Computed values

crystal & symmetry & theory & remark & result & measured \\
\hline
Cu3CdSbS5 & C2221 & r2SCAN+rVV10 & - & calculated band gap 0.00 eV & - \\
ScAs3Se6 & Pmn2_1 & r2SCAN+rVV10 & - & magnetic moment 0.00 μB/atom & - \\
ZnMn2C & P6_3/mmc & DFT (r2SCAN) & - & density 6.80 g/cm³; energy above competing phases 20 meV/atom; cohesive energy 3.97 eV/atom; states at Fermi level 0.35 per eV per atom & - \\
InCr2As3 & P3 & r2SCAN+rVV10 & - & density 5.80 g/cm³; energy above competing phases 206 meV/atom; cohesive energy 3.41 eV/atom; states at Fermi level 0.31 per eV per atom & - \\
CrMnBaO6 & P2_1/m & r2SCAN+U & - & formation energy -2.17 eV/atom & - \\
Cu2NbHf & R3m & DFT (r2SCAN) & - & formation energy -0.07 eV/atom & - \\
NaFe4N4 & P-3m1 & r2SCAN+DMFT at 600 K with a fixed double counting & - & magnetic ions' share of the states at the poorer edge of the gap by DMFT, taken as 0 if there is no gap or a wide band sets it 0.00 % & - \\
AlInBaSi & Pmn2_1 & DFT (r2SCAN) & - & magnetic moment 0.00 μB/atom & - \\
GeV2O7 & Pa-3 & r2SCAN+rVV10 & - & formation energy -2.28 eV/atom & - \\
Al2RhSe5 & C2/m & DFT (r2SCAN) & - & magnetic moment 0.00 μB/atom & - \\
Fe6Al2C & Fm-3m & DFT-PBEsol & - & formation energy -0.19 eV/atom & - \\
SrLa2MnAl2O9 & P4/nmm & hybrid DFT (HSE06) & - & calculated band gap 3.64 eV & - \\
Pt3Y2Si & P2_1/c & DFT (r2SCAN) & - & formation energy -1.26 eV/atom & - \\
TaSi & P2/c & DFT (r2SCAN) & - & density 11.34 g/cm³; energy above competing phases 97 meV/atom; cohesive energy 6.79 eV/atom; states at Fermi level 0.44 per eV per atom & - \\
NbCo2Te6 & P6_3/mmc & DFT (r2SCAN) & - & density 7.22 g/cm³; energy above competing phases 18 meV/atom; cohesive energy 3.55 eV/atom; states at Fermi level 0.53 per eV per atom & - \\
InTaF6 & R-3 & the RPA on formation and cohesion (on r2SCAN's orbitals) & - & cohesive energy by the RPA 4.84 eV per atom & - \\
BaFe2TiO6 & C2/c & r2SCAN+U & - & density 4.84 g/cm³; energy above competing phases 52 meV/atom & - \\
MnLiO2 & Pmmn & hybrid DFT (HSE06) & - & calculated least direct gap 3.57 eV; density 4.25 g/cm³; energy above competing phases -46 meV/atom & density 4.2 g/cm³ (orthorhombic) \\
IrAlO3 & Pc & DFT (r2SCAN) & the magnetic order is undecided & largest atomic moment 0.17 μB; magnetisation 0.02 T; size of the spin polarisation at Fermi level 0.00 %; lead of parallel spins over the best other order 0.0 meV per magnetic atom & - \\
MgSc2S4 & Pbam & hybrid DFT (HSE06) & - & calculated least direct gap 1.69 eV & MgSc2S4 (Fd-3m): band gap 3.0 eV (powder, 300 K, optical) \\
RbBF4 & Pnma & DFT (r2SCAN) & - & electronic permittivity by r2SCAN 1.83 & - \\
Fe2SBr2 & C2/m & r2SCAN+rVV10 & - & volume 20.8 Å³/atom & - \\
Sn2Au2O3 & P-1 & r2SCAN+rVV10 & - & formation energy -1.23 eV/atom & - \\
NaAgZr2N2S2 & Pm & r2SCANh & - & calculated least direct gap 2.74 eV; calculated band gap with spin-orbit coupling 2.29 eV; density 4.95 g/cm³; energy above competing phases 46 meV/atom & - \\